Simulation summary

crystal & symmetry & system & method & remark & result & measured \\
\hline
Rh$_{2}$Pd$_{3}$ & - & film, in (0001) orientation,, about 11 Å thick ({111} on the underlying cubic axes) & LDA & - & work function 5.6 eV & - \\
Ni5As2 & C2/c & - & r2SCAN & - & density of states within about 0.4 eV of the Fermi level 0.630 states/eV per atom & - \\
NbNi$_{4}$ & Imma & (0 0 1) slab, 18.3 Å film & r2SCAN & - & density of states within about 0.2 eV of the Fermi level 0.650 states/eV per atom & - \\
ScHfPtPd & F-43m & - & r²SCAN+SOC & - & density of states within about 0.4 eV of the Fermi level 0.754 states/eV per atom & - \\
Na2ThF6 & P321 & neutral H interstitial, 27-atom cell, from the pure elements & PBEsol & - & formation energy 3.3 eV & - \\
Sc$_{3}$Cu & Pnma & (0 1 0) slab, 8.7 Å film & EV93 & - & work function 2.9 eV & - \\
Ag3In & Pmmn & (001) surface, 10.2 Å film & PBEsol & - & work function 4.3 eV & - \\
Pd$_{2}$NiAu & P4/mmm & (1 1 0) slab, 7.9 Å film & HSE12 & - & largest spin moment on one atom 1.651 μB & - \\
Na2ThAg2Se4 & C2/m & - & PBEsol & without LO-TO splitting & highest zone-center phonon 182 cm-1 & - \\
Cu$_{8}$Ge & I4/mmm & (1 0 0) slab, 7.6 Å film & r2SCAN & - & work function 4.5 eV & - \\
CuAsSe$_{2}$ & Pna2$_{1}$ & (1 0 0) slab, 7.6 Å film & r2SCAN & - & surface energy 0.1 J/m2 & - \\
NiCuAl$_{3}$ & R3m & (11$\bar{2}$0) slab, 5.5 Å film & r²SCAN+rVV10 & - & work function 4.4 eV & - \\
AgCuO$_{2}$ & P6$_{3}$/mmc & - & r2SCAN & - & lattice constant a 2.963 Å; lattice constant c 12.31 Å & - \\
La2Ti2SiO9 & C2/m & Cd substituting for Ti (site 1 of 2), 1 in 4 & PBEsol & - & substitution energy 10.1 eV & - \\
In$_{5}$P$_{3}$As$_{2}$ & R$\bar{3}$m & (11$\bar{2}$0) slab, 7.8 Å film & BEEF-vdW & - & work function 5.0 eV & - \\
Fe$_{5}$CoNi$_{4}$ & - & film, in (110) orientation,, about 8 Å thick ({310} on the underlying tetragonal axes) & PBEsol & - & lattice constant a 3.491 Å; lattice constant b 7.853 Å; mean distance to the nearest neighbour 2.402 Å; height between the outermost atoms 6.822 Å & - \\
Zr5Fe4Co & P4/mmm & (110) surface, 8.8 Å film & HSE06 & - & computed band gap 0.0 eV & - \\
BaScAuS$_{3}$ & Cmcm & (1 1 0) slab, 7.6 Å film & HSE06 & doubtful: it includes the strain energy of another functional's geometry & surface energy 0.4 J/m2 & - \\
Pd$_{6}$Sn$_{2}$P & P31m & neutral interstitial carbon atom (C$_\text{i}$), 27-atom cell & optB88-vdW & - & density of states within about 0.4 eV of the Fermi level 0.356 states/eV per atom & - \\
Sc$_{2}$Ir$_{3}$Rh$_{3}$B$_{4}$ & P2/m & iron on the iridium site (Fe$_\text{Ir}$) (site 1 of 2), 1 in 6 & PET-OMat-S (machine-learned potential) & - & substitution energy 0.4 eV & - \\
CdI2-type SnSe$_{2}$ & - & zinc on the tin site (Zn$_\text{Sn}$), 1 in 9 & r²SCAN+rVV10 & - & computed widest gap near the Fermi level 0.651 eV; computed gap between filled and empty levels 0.000 eV & undoped SnSe2 (1T layered hexagonal (trigonal), P-3m1): band gap = 1.0 eV (optical absorption) \\
Ca$_{2}$Pd$_{3}$Sb & P6$_{3}$/mmc & tin on the antimony site (Sn$_\text{Sb}$), 1 in 6 & SOGGA & - & density of states within about 0.4 eV of the Fermi level 0.488 states/eV per atom & - \\
BeZn2Se2Te & P3m1 & - & r2SCAN & - & volume 23 Å³/atom & - \\
CsNaC2 & Pbcm & neutral H interstitial, 32-atom cell & HSE06 & - & computed widest gap near the Fermi level 3.692 eV; computed gap between filled and empty levels 0.352 eV; net spin moment of the cell 1 μB; largest spin moment on one atom 0.067 μB & - \\
SrBi2O4 & C2/m & Lu substituting for Bi (site 1 of 2), 1 in 8 & HSE06 & - & computed widest gap near the Fermi level 3.484 eV; computed gap between filled and empty levels 3.484 eV & - \\
TiNbO$_{4}$ & Pmma & (1 0 0) slab, 7.8 Å film & r2SCAN & - & density of states within about 0.2 eV of the Fermi level 0.171 states/eV per atom; spin polarisation near the Fermi level 99.63 %; largest spin moment on one atom 0.471 μB & - \\
Zr$_{8}$N$_{3}$O$_{2}$ & C2/m & (1 1 0) slab, 5.5 Å film & HISS & - & computed band gap 0.0 eV & - \\
Y$_{21}$Se$_{13}$Cl & P3 & - & r2SCAN & - & lattice constant a 10.32 Å; lattice constant c 10.02 Å & - \\
Ba$_{2}$SiO$_{2}$S$_{2}$ & P2$_{1}$/m & (0 1 0) slab, 9.1 Å film & HSE06 & - & electron affinity 1.8 eV & - \\
orthorhombic K₂TlInAu₄I₈ & P222 & - & HSEsol & - & computed band gap 3.4 eV & - \\
Ba$_{2}$CaTcO$_{6}$ & I4/m & - & HSE06 & - & density of states within about 0.4 eV of the Fermi level 0.469 states/eV per atom & - \\
W3MoSe8 & P-6m2 & S substituting for Se (site 4 of 4), 1 in 24 & r²SCAN+D3(BJ) & - & computed widest gap near the Fermi level 1.058 eV; computed gap between filled and empty levels 1.058 eV & - \\